{"compound": "strontium titanium oxide", "space_group": "Pm-3m", "system": "cell parameters taken from SrFeO3", "method": "SevenNet-0 (machine-learned potential)", "polycrystalline longitudinal sound velocity [km s⁻¹]": 7.980, "transverse acoustic velocity vT in polycrystalline form [km s⁻¹]": 4.524, "θD from the mean sound velocity [K]": 654.3, "experiment": "SrTiO3 (Pm-3m): Debye temperature = 515 K (from heat capacity below 9 K, on a single crystal); SrTiO3 (perovskite, Pm-3m): longitudinal speed of sound = 8.03 km/s (isotropic aggregate), transverse speed of sound = 4.77 km/s (isotropic aggregate)"}
{"compound": "cubic potassium germanium triiodide", "method": "PET-OMat-S (machine-learned potential)", "polycrystalline longitudinal sound velocity [km s⁻¹]": 3.024, "transverse acoustic velocity vT in polycrystalline form [km s⁻¹]": 1.652, "θD from the mean sound velocity [K]": 157.5}
{"compound": "Pt3P2Se2", "space_group": "I213", "method": "MACE-MPA-0 (machine-learned potential)", "polycrystalline longitudinal sound velocity [km s⁻¹]": 3.420, "transverse acoustic velocity vT in polycrystalline form [km s⁻¹]": 1.473, "θD from the mean sound velocity [K]": 174.4}
{"compound": "NiAl2", "space_group": "Fm-3m", "method": "SevenNet-0 (machine-learned potential)", "polycrystalline longitudinal sound velocity [km s⁻¹]": 6.617, "transverse acoustic velocity vT in polycrystalline form [km s⁻¹]": 3.192, "θD from the mean sound velocity [K]": 434.6}